Simulation summary

compound; symmetry; case; theory; remark; top optical phonon [cm-1]; observed
W2MoSiC4; P3m1; -; DFT (r2SCAN); without LO-TO splitting; 776; -
MgYAg2Si2; P-3m1; -; DFT (PBEsol); without LO-TO splitting; 297; -
Sc2ZrPdPt2; C2/c; -; DFT (r2SCAN); without LO-TO splitting; 233; -
K2AlF6; P-3m1; -; hybrid DFT (HSE06); "doubtful: the run may have ended in a false, metastable or unconverged electronic or spin state; without LO-TO splitting"; 576; -
MgCd2Hg2Se5; I-4m2; -3.6% uniaxial strain along [110], other dimensions held; MACE-MPA-0 (machine-learned potential); without LO-TO splitting; 283; -
SO3; P2_1/c; biaxially strained by +2.25% in the (001) plane; r2SCAN+D3(BJ); without LO-TO splitting; 1525; -
AlSrF6; Fm-3m; -; hybrid DFT (HSE06); without LO-TO splitting; 580; -
α-Ga2O3; -; biaxially strained by +3% in the (10-10) plane; DFT (PBEsol); without LO-TO splitting; 642; Ga2O3 (corundum, R-3c): highest zone-centre phonon 686.7 cm⁻¹ (film, Raman scattering)